Calculated properties

Task: estimate the DFT (PBEsol) result for In2BP2As (No. 119).
Answer: volume 20.8 Å³/atom

Measurements on CuZn (Pm-3m) find a volume of 12.77 Å³/atom (diffraction).
Task: estimate the WC result for β-brass (CuZn) (No. 221).
Answer: volume 12.2 Å³/atom

Q: What does PET-OMAD-S (machine-learned potential) give for MgCdHgS3 (No. 156)?
A: The volume is 24.2 Å³/atom.

Q: What does DFT (PBEsol) give for CuZn2O3 (No. 139)?
A: The volume is 9.6 Å³/atom.

Q: What does AM05 give for Ag2CuAl (No. 119)?
A: The volume is 14.8 Å³/atom.

In the lab, BP (F-43m) shows a volume of 11.77 Å³/atom (diffraction).
Task: estimate the DFT (PBE) result for zinc-blende boron phosphide (No. 216).
Answer: volume 11.7 Å³/atom

Task: estimate the DFT (PBEsol) result for NaLi3H4 (No. 221).
Answer: volume 9.6 Å³/atom

When Na2O (Fm-3m) is measured, the volume is 14.25 Å³/atom (diffraction).
Task: estimate the DFT (PBE) result for Na2O (Fm-3m).
Answer: volume 14.7 Å³/atom

Q: What does DFT (PBEsol) give for NbVCN (No. 156)?
A: The volume is 9.9 Å³/atom.

Q: What does PET-OMAD-S (machine-learned potential) give for TaAg3 (Pm-3m)?
A: The volume is 17.0 Å³/atom.

Task: estimate the PET-OMat-S (machine-learned potential) result for VWSi4 (No. 65).
Answer: volume 13.3 Å³/atom

In the lab, Li2Te (Fm-3m) at ambient pressure shows a volume of 22.93 Å³/atom (diffraction).
Task: estimate the r2SCAN+rVV10 result for antifluorite lithium telluride (P = 4.5 GPa).
Answer: volume 20.1 Å³/atom

Q: What does DFT (PBEsol) give for TaMo2 (No. 164)?
A: The volume is 16.0 Å³/atom.

Measurements on Cu (Fm-3m) find a volume of 11.60 Å³/atom (diffraction).
Task: estimate the SCAN result for Cu (copper).
Answer: volume 11.4 Å³/atom

In experiments on ScPd2Ga (Fm-3m), the volume is 15.97 Å³/atom (diffraction).
Q: What does DFT (PBEsol) give for ScPd2Ga (Fm-3m)?
A: The volume is 15.6 Å³/atom.

Task: estimate the DFT (PBE) result for PdAgSnSb (No. 156).
Answer: volume 23.0 Å³/atom

Q: What does DFT (PBEsol) give for InGaN2 (No. 156)?
A: The volume is 13.4 Å³/atom.

Measurements on unstrained SrCl2 (Fm-3m) find a volume of 28.30 Å³/atom (diffraction).
Task: estimate the PET-OMat-S (machine-learned potential) result for fluorite-type strontium chloride (No. 225) (-3% uniaxial strain parallel to [111]).
Answer: volume 28.9 Å³/atom

Task: estimate the r2SCAN meta-GGA result for Hf2TaWN2 (P4mm).
Answer: volume 14.4 Å³/atom

Task: estimate the DFT (PBEsol) result for TiTaCN (No. 156).
Answer: volume 10.2 Å³/atom

Task: estimate the DFT (PBEsol) result for MgSc2C2 (No. 164).
Answer: volume 13.1 Å³/atom

As measured, Ti (P63/mmc) at ambient pressure has a volume of 17.64 Å³/atom (diffraction).
Task: estimate the SevenNet-l3i5 (machine-learned potential) result for Ti (titanium) (No. 225) (P = 12 GPa).
Answer: volume 15.8 Å³/atom

When KTaO3 (Pm-3m) is measured, the volume is 12.69 Å³/atom (298 K, diffraction).
Q: What does LAK give for cubic perovskite potassium tantalate?
A: The volume is 12.9 Å³/atom.

In the lab, Pd2Si (P-62m) shows a volume of 13.94 Å³/atom (diffraction).
Q: What does PET-OMAD-S (machine-learned potential) give for Pd2Si (palladium silicide) (No. 225)?
A: The volume is 15.0 Å³/atom.